sodalite-type MgO was studied in PBE+D4, where its V/N equals 15.1 Å3/atom. In the lab, MgO (Fm-3m) shows a volume of 9.34 Å³/atom (296 K, diffraction).

ordered SnS0.5Te0.5 in P4/mmm, no. 123 was studied in SevenNet-l3i5 (machine-learned potential), where its V/N equals 28.8 Å3/atom.

SnVS3Se in P3m1, no. 156 was studied in PBE+D3(BJ), where its V/N equals 19.3 Å3/atom.

Within PET-OMAD-S (machine-learned potential), Au3Cu3Sn5Bi in P3m1, no. 156 (biaxially strained by +0.8% in the (0001) plane) is found to have a V/N of 21.0 Å3/atom.

CdZnSSe in P3m1 (+2.4% biaxial strain in the (0001) plane) was studied in Stillinger-Weber (force field), where its V/N equals 24.6 Å3/atom.

Within vdW-DF-cx, hexagonal Ni2In in P63/mmc (at 10 GPa) is found to have a V/N of 12.9 Å3/atom. In the lab, Ni2In (P63/mmc) at ambient pressure shows a volume of 13.56 Å³/atom (diffraction).

CuRuCoNi in F-43m, no. 216 was studied in PBE+rVV10L, where its V/N equals 12.1 Å3/atom.

Within DFT (r2SCAN), Ba2ZrTiO6 in P4mm is found to have a V/N of 14.0 Å3/atom.